{"compound": "YTaN2O", "space_group": "Pmc21", "system": "(110) surface, 12.5 Å film", "method": "HSEsol", "calculated lowest direct band-gap energy E_dir [eV]": 3.492, "measured": "bulk YTaN2O (alloy, Pnma): band gap 2.1 eV (diffuse reflectance)"}
{"compound": "thorium rhodium antimonide ThRhSb", "space_group": "F-43m", "system": "(110) facet, slab thickness = 7.0 Å", "method": "HSEsol", "calculated lowest direct band-gap energy E_dir [eV]": 0.269}